Simulation summary

Compound	Space group	Case	Method	Remark	Result	expt.
LiBiCu2O4	P4/mmm	-	r²SCAN+rVV10	-	mean atomic volume 11 Å3/atom	-
Rb2BaMo2O8	R-3m	-	r²SCAN	-	formation enthalpy -2.5 eV atom⁻¹	-
TiPdAl	P-62m	-	r²SCAN	-	max. atomic moment 0.57 μ_B; volume magnetization μ0M 0.05 T; absolute DOS spin polarization at EF 38 %; energy gain of the FM state over the most stable alternative spin configuration -8.7 meV per magnetic atom	-
EuNiSn2	Cmcm	-	r²SCAN	-	max. atomic moment 6.83 μ_B; volume magnetization μ0M 0.00 T; absolute DOS spin polarization at EF 0.0 %; energy gain of the FM state over the most stable alternative spin configuration -4 meV per magnetic atom	-
LiCa2Ir3	P63/mmc	-	r²SCAN	the magnetic order is undecided	max. atomic moment 0.49 μ_B; volume magnetization μ0M 0.14 T; absolute DOS spin polarization at EF 31 %; energy gain of the FM state over the most stable alternative spin configuration 1.5 meV per magnetic atom	-
Tl2MgF4	I4/mmm	-	PBE	-	formation enthalpy -2.5 eV atom⁻¹	-
Ni3I2O12	P-3	-	r²SCAN	-	max. atomic moment 1.64 μ_B; volume magnetization μ0M 0.00 T; energy gain of the FM state over the most stable alternative spin configuration -4 meV per magnetic atom	-
NaScF4	P3	-	PBEsol	-	magnetization M 0.0 μ_B/atom	-
Cs5Pb3F15	R3m	-	HSE06	-	computed min. direct gap 2.80 eV	-
LiLa2OsO6	C2/m	-	HSE06	-	magnetization M 0.0 μ_B/atom	-
ε-NbN	-	-	PBE	-	mean atomic volume 11 Å3/atom	NbN (Fm-3m): volume 10.52 Å³/atom (diffraction)
cubic perovskite CsMgH3	-	-	r²SCAN	-	crystal density 3.49 g/cm^3; decomposition energy ΔEd (compound minus competing phases) 56 meV atom⁻¹; cohesion energy 2.16 eV atom⁻¹	-
γ′-Ni3Al	Pm-3m	-	r²SCAN	-	max. atomic moment 0.36 μ_B; volume magnetization μ0M 0.24 T; absolute DOS spin polarization at EF 60 %; energy gain of the FM state over the most stable alternative spin configuration 27 meV per magnetic atom	ordered moment 0.075 μB (cubic Cu3Au type (L1_2), for Ni, magnetisation), saturation moment per atom 0.0575 μB (L12)
Pa2Mo2O11	Cmm2	-	r²SCAN	-	formation enthalpy -2.9 eV atom⁻¹	-
PbHfO3	R3c	compare: mixture	PBEsol	-	PBEsol equilibrium volume 13.99 Å3/atom; PBEsol formation energy -2.571 eV atom⁻¹	PbHfO3 (Pbam): volume 13.97 Å³/atom (diffraction)
PaOClF2	Pnma	-	r²SCAN+rVV10	-	computed min. direct gap 3.11 eV	-